Benchmark for diamond-cubic Ge

Electron mass. Calculations give 0.12 m_e with HSE06 with spin-orbit coupling where it matters, over all directions, 0.06 m_e with r2SCAN and 0.12 m_e with HSE06 with spin-orbit coupling where it matters. Measurements give 1.64 m_e (heavy electrons (larger of two masses)), 0.08 m_e (smallest effective mass) and 0.12 mₑ (a conductivity mass).

Cohesive energy. Calculations give 3.73 eV/atom with PBE, 4.021 eV/atom with AFQMC on cohesion (with the RPA's size correction), 3.88 eV/atom with r2SCAN and 4.06 eV/atom with r²SCAN+rVV10. Measurements give 372 kJ/mol, or 3.86 eV per atom (0 K), 377 kJ/mol, or 3.91 eV per atom (atomisation enthalpy) and 374.5 kJ/mol, or 3.881 eV per atom (heat of sublimation).

Lattice thermal conductivity at 300 K. Calculations give 41.63 W/(m K) with PET-OMAD-S (machine-learned potential), 48.75 W/(m K) with PET-OMat-S (machine-learned potential), 47.52 W/(m K) with PET-MAD-S 1.6 (machine-learned potential), 62.39 W/(m K) with Boltzmann equation in r²SCAN, 51.49 W/(m K) with PBEsol and 61.45 W/(m K) with r2SCAN. Measurements give 59.9 W/(m K) (thermal conductivity, near room temperature).

Static dielectric constant. Calculations give 16.9 with r²SCAN+D3, 15.8 with HSE06, 15.4 with HSEsol, 14.8 with HSE06+D3, 17.5 with r2SCAN, 17 with r²SCAN+D4 and 17 with r²SCAN+rVV10. Experiment gives 16.6 (at 9.4 GHz) and 16 (n-type).